DFT results

At the SOGGA11 level, C8H8BrNSe2 [P21] shows an effective mass of electrons of 3.10 m_0.

At the optB88-vdW level, layered hexagonal MgMoN₂ ((0001) in-plane biaxial strain of +3%) (remark: doubtful: the gap is so narrow that the bands may be inverted) shows a harmonic mean of the directional hole effective masses of 0.405 m_0.

According to PET-OMat-S (machine-learned potential), Fe₁₃Ni [Amm2, no. 38] ((100) in-plane biaxial strain of -0.75%) has an average volume per atom of 10.2 Å3/atom.

At the hybrid DFT (HSE06) level, ordered PbSe₀.₅Te₀.₅ [P3m1, no. 156] shows a mass density of 6.412 g/cm^3, an average nearest-neighbor distance of 3.000 Å, a cell length a of 5.352 Å, a lattice parameter c of 6.483 Å and a mean Pb-site bond distance (CN = 4) of 3.079 Å.

At the optB88-vdW level, Cu₃GeTe₂ [P6₃/mmc, no. 194] shows a calculated band-gap energy of 0.00 eV.

According to r2SCAN+rVV10, AuPS₂ [Pm, no. 6] has a calculated band-gap energy of 0.85 eV.

According to hybrid DFT (HSE06), ordered ZnS₀.₇₅Te₀.₂₅ [R3m, no. 160] (under an applied pressure of 4 GPa) has a calculated band-gap energy of 1.27 eV.

At the DFT (LDA) level, ordered MoOI₀.₅Cl₃.₅ [P1, no. 1] (under an applied pressure of 0.5 GPa) (remark: doubtful) shows a harmonic mean of the directional hole effective masses of 2.246 m_0.

In the lab, SrTe (Fm-3m) at ambient pressure shows a smallest direct gap of 3.6 eV (optical spectroscopy). According to rMGGAC, B2 SrTe (under an applied pressure of 3 GPa) has a calculated band-gap energy of 1.08 eV.

At the evGW0@r2SCAN level, ordered Hf₀.₁₂₅Ti₀.₈₇₅O₂ [P1, no. 1] shows a calculated smallest valence-to-conduction band gap at the same k-point of 4.210 eV.

At the vdW-DF3-opt1 level, Sc2Rh4GaAl [P4/mmm] shows an E_form of -1.06 eV per atom.

At the DFT (LDA) level, InB₄NP₄ [R3m, no. 160] shows a calculated band-gap energy of 0.00 eV.

According to SOGGA, K₂TaAlO₆ [Fm3̄m, no. 225] (-1.5% axial strain in the [001] direction) has a DOS within ~0.2 eV of EF of 0.591 states/eV per atom, a strain energy per atom of 2.433 meV/atom and an applied uniaxial stress (σ > 0 for tension) of -4.293 GPa.

According to PBEsol+DMFT, CoRu [P3̄m1, no. 164] has a maximum long-time d-shell magnetic moment in the paramagnetic phase of 1.041 μ_B, a max. instantaneous d moment of 1.697 μ_B and a ratio of the quasiparticle effective mass to the band mass of 2.363.

According to DFT (PBEsol), NbMoS₄ [P3̄m1, no. 164] (remark: doubtful: it includes the strain energy of another functional's geometry) has an E_form of -1.05 eV per atom.

At the SevenNet-l3i5 (machine-learned potential) level, Y₂PtZn [P4/mmm, no. 123] shows an elastic tensor component C44 of 24.15 GPa, a νH of 0.376, a vL (polycrystal) of 3.719 km/s, a polycrystalline transverse sound velocity of 1.656 km/s and a Debye temperature ΘD from the average sound velocity of 197.3 K.

At the hybrid DFT (HSE06) level, ordered ZnVSe₁.₅S₁.₅ [Pm, no. 6] shows a net spin moment of 0.21 μ_B/atom.

According to DFT (PBEsol), Sc2CoAl [P4/mmm] has a mass density of 4.326 g/cm^3, an average nearest-neighbor distance of 2.746 Å, a cell length a of 3.170 Å, a lattice parameter c of 6.714 Å and a mean Al-site bond distance (CN = 14) of 3.055 Å.

Experimentally, unstrained Sb2S3 (Pnma) has a volume of 24.37 Å³/atom (diffraction). According to MACE-MPA-0+D3(BJ) (machine-learned potential), stibnite Sb₂S₃ [Pnma, no. 62] ((100) in-plane biaxial strain of -0.75%) has an average volume per atom of 23.8 Å3/atom.

According to hybrid DFT (HSE06), Au7Zn2 [P-31m] has an average volume per atom of 17.0 Å3/atom.

At the hybrid DFT (HSE06) level, In₃P₂Sb [I4/mmm, no. 139] (under an applied pressure of 2 GPa) shows a DOS within ~0.2 eV of EF of 0.382 states/eV per atom.

According to DFT (PBEsol), Mn₄Ir₃PtSn₄ [P4̄3m, no. 215] (noncollinear tetrahedral spin configuration) has an average nearest-neighbor distance of 2.624 Å.

According to DFT (r2SCAN), Ba₂CoZnO₂S₂ [P3m1, no. 156] ((0001) in-plane biaxial strain of +1.2%) has a cell length a of 4.100 Å, a lattice parameter c of 11.76 Å, a mass density of 4.800 g/cm^3, an average nearest-neighbor distance of 2.181 Å, a minimum first-shell coordination distance d_min of O of 1.841 Å and a distance from O to its farthest first-shell neighbor of 1.882 Å.

According to DFT (r2SCAN), Al₂B₂P₃Sb [R3m, no. 160] has a cell length a of 3.668 Å, a lattice parameter c of 36.57 Å, a mass density of 3.393 g/cm^3 and an average nearest-neighbor distance of 2.125 Å.